[DFT (PBE)] MnFePd6 in Fm-3m, no. 225: total magnetic moment per atom = 1.11 μB/atom
[r2SCAN meta-GGA] ordered Sr0.5Ca0.5NbO3 in Fm-3m, no. 225, on the lattice of SrCaTi2O6: calculated electronic band gap = 0.00 eV
[mBJ] Li2TaNbO6 in R3, +0.8% biaxial strain in the (0001) plane (remark: doubtful): reciprocal of the direction-averaged inverse hole effective mass = 2.671 mₑ
[DFT (PBE)] WCrO6 in P4/mmm, no. 123, -3% biaxial strain in the (001) plane (remark: doubtful): maximum spin magnetic moment on a single atom = 0.116 μ_B
[PBE+SOC] Li2MgIn in Fm-3m, no. 225: electronic DOS in a window of about ±0.2 eV centered on the Fermi energy = 0.316 states/eV per atom, mean magnitude of the group velocity on the Fermi surface = 9.772 10⁵ m/s
[r²SCAN+rVV10] ordered Hf0.25Zr0.75S2 in P-43m, no. 215: m_e* = 0.45 mₑ
[r2SCAN meta-GGA] Pb5Hg3S4Se4 in R3m, no. 160: volume per atom = 33.3 Å³ per atom
[GW (G0W0 from PBE)] rutile GeO2 in P42/mnm, no. 136: calculated electronic band gap = 3.63 eV; vs measured: optical gap = 5.35 eV (rutile, direct-allowed transition)
[MACE-MPA-0 (machine-learned potential)] ordered Hf0.2Ti0.8N in Immm, no. 71, +1.2% shear strain between [010] and [001]: energy relative to the unstrained structure = 0.555 meV atom⁻¹, σ_shear = 1.477 GPa
[DFT (PBEsol)] TiSnS4 in Cmmm, no. 65: electronic DOS in a window of about ±0.2 eV centered on the Fermi energy = 0.142 states/eV per atom
[DFT-LDA] Sb2O3 in P-3m1, no. 164, at 3 GPa: calculated electronic band gap = 0.24 eV; vs measured: Sb2O3 (Fd-3m) at ambient pressure: optical gap = 4.0 eV (roughly, for indirect transitions, at an unstated temperature, by optical measurements)
[BLYP] ordered Ta0.25Nb0.75S2 in C2/m, no. 12, at 5 GPa: volume per atom = 19.7 Å³ per atom
[PBE+D3] In4Ga3P7 in R3m: reciprocal of the direction-averaged inverse hole effective mass = 0.147 mₑ
[DFT (PBE)] Nb2CSi in R-3m, on the lattice of Mo2CSi: electronic DOS in a window of about ±0.2 eV centered on the Fermi energy = 0.687 states/eV per atom, mean magnitude of the group velocity on the Fermi surface = 4.887 10⁵ m/s
[Tersoff (force field)] GeSi5 in P3m1, no. 156, -2% biaxial strain in the (0001) plane: energy relative to the unstrained structure = 10.97 meV atom⁻¹, avg. in-plane stress (+ = tension) = -4.398 GPa
[r2SCAN meta-GGA] BaMn2Al2O6 in I-42m, no. 121: total magnetic moment per atom = 0.00 μB/atom